As measured, MoAl2 (phase not stated) has a band gap of 0 eV (metallic, no gap). vdW-DF-C09 predicts that MoAl2 [I4/mmm] has a calculated band gap of 0.0 eV. r2SCAN+rVV10 gives BiVSe4 [Cm] (at a pressure of 1 GPa) a calculated band gap of 0.0 eV. Measurements on MgZn2O3 (alloy, P63mc) find a band gap of 3.99 eV (film, optical transmission). HSE06@PBE gives MgZn2O3 [P3m1] (at a pressure of 6 GPa) a calculated band gap of 3.1 eV. PBEsol gives Ta2WRu [P4/mmm] (uniaxial ε_[110] = +3%, ε_⊥ = 0) a calculated band gap of 0.0 eV. SCAN gives FeCoPtNi [Pmmm] (+0.8% biaxial strain in the (001) plane) a calculated band gap of 0.0 eV. HSE06@PBE gives HfZrSiGeO8 [I-4m2] a calculated band gap of 6.6 eV. GW (G0W0 from PBEsol) predicts that In2AlPAs2 [Cm] (at 8 GPa) has a calculated band gap of 1.8 eV. r2SCAN gives W3GeSi5 [Fmm2] (at 4 GPa) a calculated band gap of 0.0 eV. HSE06 gives HfNF [F-43m] a calculated band gap of 5.4 eV. r2SCAN predicts that Ba2Ta2O7 [Imma] (+2.25% biaxial strain in (010), no Poisson relaxation) has a calculated band gap of 3.4 eV. HSE06@PBE predicts that W3MoSe4Te4 [Pm] (-2.4% uniaxial strain along [100]) has a calculated band gap of 1.3 eV. PBEsol predicts that HfMnPb2Si2 [C2/m] (with the lattice vectors of NbMnPb2Si2) has a calculated band gap of 0.0 eV. r2SCAN predicts that ZnIn2P2I2 [R3m] has a calculated band gap of 0.0 eV. r2SCAN predicts that SiGe7 [Cm] (-2% biaxial strain in the (010) plane) (remark: doubtful: the gap is so narrow that the bands may be crossed or inverted) has a calculated band gap of 0.0 eV. HSE06@PBE gives WMo3Te8 [Pmm2] (+0.5% strain applied along the [100] axis) a calculated band gap of 1.1 eV. Experiment gives unstrained BN (P-6m2) an optical gap of 6.04 eV (deep-UV cryogenic micro-photoluminescence of the exciton). GW (G0W0 from PBE) gives BN [P-6m2] (+1.5% biaxial strain in the (0001) plane) a calculated band gap of 5.8 eV.